First-principles data

Within PET-OMAD-S (machine-learned potential), CsRbGeBr3I3 in C2 is found to have a formation energy of -1.08 eV/atom. Within DFT-LDA, GeBi2Te4 in I-4m2 is found to have a formation energy of 0.00 eV/atom. When GeBi2Te4 (alloy, R-3m) is measured, the formation enthalpy is -114 kJ/mol (quantitative DTA). Within AM05, YLuAl2O6 in P-3m1 (remark: doubtful: it includes the strain energy of another functional's geometry) is found to have a formation energy of -3.34 eV/atom. AgI in F-43m was studied in PET-OMat-S (machine-learned potential), where its formation energy equals -0.38 eV/atom. When it is measured, the formation enthalpy is -14.91 kcal/mol (zinc blende (γ)). WMoSSe3 in P3m1 was studied in r²SCAN+rVV10 (remark: doubtful: it includes the strain energy of another functional's geometry), where its formation energy equals -0.75 eV/atom. FeS in P63/mmc was studied in SevenNet-l3i5 (machine-learned potential) (remark: doubtful: it includes the strain energy of another functional's geometry), where its formation energy equals -0.28 eV/atom. In experiments on FeS (α, P-62c), the formation enthalpy is -100 kJ/mol, or -0.5182 eV/atom (298 K). Within DFT (PBE), Ba3Ni4Sn8 in C2/m is found to have a formation energy of -0.42 eV/atom. Sc2GaAlO6 in R3 was studied in PW91 (remark: doubtful: it includes the strain energy of another functional's geometry), where its formation energy equals -3.14 eV/atom.